GGA-PBEsol predicts that GaAl$_{5}$N$_{5}$P (space group P3m1, no. 156) (remark: without LO-TO splitting) has a highest zone-center phonon frequency of 783 cm⁻¹. r²SCAN predicts that Rh3AsP (space group I212121) (+1.6% biaxial strain in the (100) plane) has a longest distance from P to its first shell of neighbours of 2.537 Å and a strain normal to the (100) plane of -1.678 %. GGA-PBEsol gives Ca$_{2}$TeH$_{2}$ (space group I4/mmm, no. 139) (remark: without LO-TO splitting) a highest zone-center phonon frequency of 960 cm⁻¹. Experimentally, WS2 (P63/mmc) has a smallest direct gap of 1.97 eV (roughly, as the A exciton's energy, at an unstated temperature, by spectroscopic ellipsometry, on exfoliated multilayer flakes). MN12-SX predicts that 2H-WS$_{2}$ (+6.75% shear strain between [0001] and [1-100]) has a theoretical smallest direct gap of 2.381 eV. GGA-PBEsol gives Ga$_{4}$BP$_{4}$Sb (space group R3m, no. 160) (at 3 GPa) a density of states within about 0.2 eV of the Fermi level of 0.125 states/eV per atom. PET-OMAD-S (machine-learned potential) gives Mo$_{6}$SnPt (space group Pm$\bar{3}$, no. 200) a bulk modulus of 247 GPa. MS1 gives Ca$_{2}$ScN$_{3}$ (space group Immm, no. 71) a formation energy of -0.77 eV per atom. r²SCAN predicts that Mn$_{4}$Pd$_{4}$BiSb$_{3}$ (space group P$\bar{4}$3m, no. 215) has a theoretical band gap of 0.00 eV.